Crystal	Space group	System	Functional	Result	experiment
Ge3TeSeS4	-	isolated sheet	rSCAN	calculated smallest direct gap 0.786 eV	-
LaBi2O4Cl	P4/mmm	on the lattice of TmBi2O4Cl	HISS	calculated smallest direct gap 3.249 eV	unstrained LaBi2O4Cl (P21/c): band gap 2.79 eV (powder, optical absorption edge)
ordered SnS1.5Se0.25Te0.25	R3m	-	HSE06	calculated smallest direct gap 1.087 eV	-
GeO2	C2/m	+0.5% axial strain in the [001] direction	DD-RSH-CAM+SOC	calculated smallest direct gap 9.433 eV	unstrained GeO2 (rutile, P42/mnm): band gap 4.68 eV (10 K, optical absorption)
BaNiO2	Cmcm	+2.4% biaxial strain in the (100) plane	r2SCAN50	calculated smallest direct gap 6.679 eV	-
BBr3	P63/m	8 GPa	B3LYP	calculated smallest direct gap 4.678 eV	-
scheelite-type YVO4	I41/a	-	HSE06	calculated smallest direct gap 4.489 eV	YVO4 (zircon, I41/amd): band gap 3.8 eV (single crystal, optical absorption and reflectance)
SrSnS3	Cmcm	-	HSE06	calculated smallest direct gap 1.153 eV; direction-averaged hole mass mh (harmonic mean) 0.621 m_e	-
C7H8S	P21	ε_biax = +3.6% in the (010) plane	SCC-DFTB+LJ (tight binding)	calculated smallest direct gap 4.343 eV	-
K4Li2AlGaP4	I222	-	HSE06	calculated smallest direct gap 2.615 eV	-
Sr2TaNO3	Immm	-	revTPSS	calculated smallest direct gap 0.650 eV	-
CsY2TlTe4	P-6m2	ε_biax = +1.2% in the (0001) plane	HSE12	calculated smallest direct gap 2.835 eV	-